Calculated properties

| Crystal | Space group | System | Theory | Remark | Result | experimental value |
|---|---|---|---|---|---|---|
| Ti2NbSb | Ama2 | -0.75% biaxial strain in the (001) plane | PET-OMat-S (machine-learned potential) | - | strain energy E$_s$ 0.932 meV atom⁻¹; mean in-plane stress σ$_∥$ (positive = tensile) -1.106 GPa | - |
| Pb$_4$SnSTe$_4$ | I4mm | - | HISS | - | calculated minimum direct energy gap 0.610 eV | - |
| Mg$_3$HgAu$_2$ | P4/mmm | lattice fixed to that of Mg$_3$IrAu$_2$ | MN15-L | - | N(E) within ~0.2 eV of E$_F$ 0.248 states/eV per atom | - |
| SrAg$_4$Zn | P-6m2 | (0001) plane strained biaxially by +3% | HISS | - | calculated electronic band gap 0.00 eV | - |
| RbK5As2 | P3m1 | - | DFT-PBEsol | without LO-TO splitting | highest Γ-point phonon frequency 137 1/cm | - |
| Pb$_2$LiCuS$_2$F$_2$ | P-4m2 | - | DFT-HSE06 | - | calculated minimum direct energy gap 1.962 eV; m$_h$* (harmonic average over directions) 1.399 m0 | - |
| Y$_4$AuAsSe$_2$ | P-1 | - | DFT-r2SCAN | - | ΔH$_f$ -1.72 eV/atom | - |
| TlIH$_6$ | R-3m | - | DFT (LDA) | doubtful: it includes the strain energy of another functional's geometry | ΔH$_f$ 0.41 eV/atom | - |
| FeSn$_4$ | P4/mcc | - | PET-OMat-S (machine-learned potential) | doubtful: it relaxed to a cell whose proportions differ from the given one's by over 8% | ΔH$_f$ 0.03 eV/atom | - |
| ScHf$_3$C$_2$Te$_2$ | P-6m2 | - | PET-MAD-S 1.6 (machine-learned potential) | - | Voigt–Reuss–Hill shear modulus 99.03 GPa; Young's modulus E in the Hill approximation 236.4 GPa; highest Γ-point phonon frequency of the simulation cell 539.6 1/cm; energy relative to the ordered P3m1 structure 0.796 meV atom⁻¹; polycrystalline Poisson's ratio ν (Hill average) 0.194; v$_L$ (polycrystal) 5.066 km s⁻¹ | - |
| PdAs2O6 | P-31m | +0.5% biaxial strain in the (10-10) plane | optB88-vdW | - | N(E) within ~0.2 eV of E$_F$ 0.443 states/eV per atom | - |
| wurtz-stannite Cu$_2$CdSiSe$_4$ | - | - | M05 | - | absorption edge at α = 10 μm⁻¹ 3.843 eV; reflectivity at 589 nm 20.07 %; real part of the complex refractive index at 589 nm 2.623; extinction coefficient k at 589 nm 0.000; real part of the complex refractive index at 193 nm 2.683; extinction coefficient k at 193 nm 1.377 | - |
| BiSe$_2$ | C2/m | (001) plane strained biaxially by +1.5% | rev-vdW-DF2 | - | atomic volume 28.3 Å³ per atom | - |
| In7P4Sb3 | R3m | - | DFT-r2SCAN | - | ΔH$_f$ -0.25 eV/atom | - |
| CsUAuSe$_3$ | Cmcm | - | DFT-PBEsol | doubtful: the result may have an error that comes from the set-up or the analysis | highest spin magnetic moment among all atomic sites 1.915 μ_B | - |
| LiScRhSb | F-43m | - | SevenNet-0 (machine-learned potential) | without LO-TO splitting | highest Γ-point phonon frequency 348 1/cm | - |
| C$_{22}$H$_{24}$Se$_4$ | P-1 | - | r2SCAN+D3(BJ) | - | m$_h$* (harmonic average over directions) 1.880 m0 | - |
| AlGa$_3$Te$_3$Se | Cm | biaxially strained by +1% in the (001) plane, cell otherwise fixed | HSE06+D3 | - | calculated minimum direct energy gap 1.356 eV; strain energy E$_s$ 1.729 meV atom⁻¹; mean in-plane stress σ$_∥$ (positive = tensile) 1.003 GPa | - |
| CrTa$_4$NbB$_6$ | P2/m | - | OFR2 | - | atomic volume 11.5 Å³ per atom | - |
| C$_8$H$_6$ClN | P-1 | - | r2SCAN+D3(BJ) | - | atomic volume 11.1 Å³ per atom | - |
| hexagonal WO$_3$ | P6/mmm | - | DFT-PBEsol | - | atomic volume 15.1 Å³ per atom | volume = 14.99 Å³/atom (diffraction) |
| RuSn$_2$ | I4/mcm | - | DFT-PBEsol | - | atomic volume 19.2 Å³ per atom | volume = 19.37 Å³/atom (diffraction) |
| FeCo$_{10}$Ni | Pmm2 | - | DFT-PBEsol | - | lowest zone-center optical phonon frequency (negative if imaginary) 76.74 1/cm | - |
| V$_3$Cr$_4$ | R-3 | at a pressure of 7.5 GPa | MACE-MPA-0 (machine-learned potential) | - | atomic volume 12.0 Å³ per atom | - |